1. ZrNi3Ge4 (Pm): MACE-MPA-0 (machine-learned potential) bulk modulus 108 GPa
2. BS (P-3m1): rev-vdW-DF2 bulk modulus 58 GPa; vs measured: BS (rhombohedral r-BS, R-3m): bulk modulus = 42.2 GPa (powder, 300 K, synchrotron X-ray diffraction in diamond anvil cell)
3. TaIrCuIn (F-43m): r2SCAN meta-GGA bulk modulus 209 GPa
4. Ge2 Se2 Ti1 Zr1 (P4mm), cell parameters taken from ZrTiSi2Se2: r2SCAN meta-GGA bulk modulus 114 GPa